DFT results

DFT-PBEsol gives orthorhombic CoPd2Ni [Pmm2] a density of electronic states g(E) within roughly 0.2 eV on either side of the Fermi level of 1.051 states/eV per atom, an average v_F of 2.966 10⁵ m/s, a DOS spin polarization near E_F of -72.44 % and a maximum spin magnetic moment on a single atom of 1.973 μ_B.
DFT (LDA) predicts that Hf3ZrO8 [P21] has a hole effective mass m_h* harmonically averaged over directions of 3.568 m_e.
DFT (r2SCAN) gives Li(Mg) in cubic Mg [Fm-3m] (sublattice concentration 1/27) a density of electronic states g(E) within roughly 0.4 eV on either side of the Fermi level of 0.438 states/eV per atom.
PET-OMat-S (machine-learned potential) gives monoclinic IrWO5 [Pm] an atomic volume of 13.6 Å3/atom.
DFT (r2SCAN) gives neutral C(i) in hexagonal MgY [P-6m2] (supercell of 24 atoms, under magnesium-rich conditions) (remark: doubtful: the cells may differ in a second way, such as a distortion that only some of them made, so their differences needn't come from the stated change) a ΔE_f of -0.88 eV.
PET-OMat-S (machine-learned potential) gives Cu(111) (film thickness 4.1 Å) a surface formation energy of 1.44 J/m2. In experiments on Cu (Fm-3m), the mean surface energy is 1.7 J/m² (solid-vapor).
HSE06@PBE gives GaP(110) (film thickness 3.9 Å) an ionization potential of 6.07 eV. Experiment gives it an ionisation energy of 6.01 eV ((110) face).
DFT (r2SCAN) predicts that tetragonal AlSc2N3(001) [I4/mmm] (film thickness 6.5 Å) has an ionization potential of 3.04 eV.
DFT-PBE gives a neutral Si vacancy (next to 2 Mo, 2 Nb, 5 Si and 1 W) in NbWMoSi6 [Imm2] (27-atom cell) an average outward breathing displacement of the defect's nearest neighbours of -0.005 Å and a largest atomic shift in the host crystal of 0.106 Å.
DFT-PBE gives Hf(Sn) in trigonal Sn2PtSe6 [P-3m1] (sublattice concentration 1/8) (remark: doubtful: it includes the strain energy of another functional's geometry) a ΔE_sub of -2.86 eV.
revTPSS predicts that monoclinic ordered W0.5Mo0.5 [P2/m] (remark: doubtful: it includes the strain energy of another functional's geometry) has a formation energy from the elements of 0.00 eV atom⁻¹.
DFT (LDA) gives the (10-10) surface of Mg5Pb [P-62m] (19.3 Å film) (remark: doubtful: it includes the strain energy of another functional's geometry) a surface formation energy of 0.82 J/m2.
PET-OMat-S (machine-learned potential) gives VNiSi [F-43m] a polycrystalline P-wave velocity of 6.748 km/s, a v_t (polycrystal) of 3.600 km/s and a Debye temperature derived from elastic moduli of 501.2 K.
DFT-PBEsol gives In(Ge) in trigonal LaAl2Ge2 [P-3m1] (sublattice concentration 1/12) a density of electronic states g(E) within roughly 0.4 eV on either side of the Fermi level of 0.350 states/eV per atom.
PBE+D3(BJ) predicts that orthorhombic K2FCl [Pma2] has an atomic volume of 26.7 Å3/atom.
DFT-PBEsol gives neutral Vac(K) in perovskite KMgF3 [Pm-3m] (supercell size: 40 atoms) (remark: doubtful) a total spin magnetic moment of the cell of 0.204 μ_B and a maximum spin magnetic moment on a single atom of 0.008 μ_B.
DFT-PBEsol predicts that orthorhombic ordered TaAs0.5P0.5 [Imm2] has a cell length a of 3.350 Å, a unit-cell parameter b of 3.391 Å, a cell parameter along the c axis of 11.45 Å, a volumetric mass density of 11.94 g/cm³, a mean nearest-neighbor separation of 2.537 Å and a separation of the closest pair of atoms of 2.508 Å.
SevenNet-0 (machine-learned potential) gives a neutral Si vacancy in Mn3Si [Fm-3m] (32-atom cell, Si-rich) a ΔE_f of 2.79 eV.
MACE-MPA-0+D3(BJ) (machine-learned potential) predicts that a neutral K vacancy (next to 4 Br and 2 I) in CsK2RbI2Br2 [I-4m2] (32-atom cell, from the pure elements) has a ΔE_f of 2.91 eV.
optB88-vdW predicts that WC-type MoP(11-20) (film thickness 9.6 Å) (remark: doubtful: it includes the strain energy of another functional's geometry) has a surface formation energy of 2.58 J/m2.
DFT-PBE gives hexagonal Mo3InTe3 [P6_3/m] a cell length a of 9.637 Å, a cell parameter along the c axis of 4.604 Å, a volumetric mass density of 7.044 g/cm³, a mean nearest-neighbor separation of 2.869 Å and a separation of the closest pair of atoms of 2.653 Å. Measurements on Mo3InTe3 (P63/m) find a = 9.342 Å.
PET-OMat-S (machine-learned potential) predicts that trigonal Si3C(11-20) [P3m1] (film thickness 10.1 Å) has a surface formation energy of 0.59 J/m2.
DFT-PBE predicts that monoclinic ordered Cd0.5Hg0.5Te0.25S0.25Se0.5 [Pm] has a calculated band-gap energy of 0.00 eV.
DFT-PBE predicts that Ni2GeSi [Pmc21] has an atomic volume of 13.0 Å3/atom.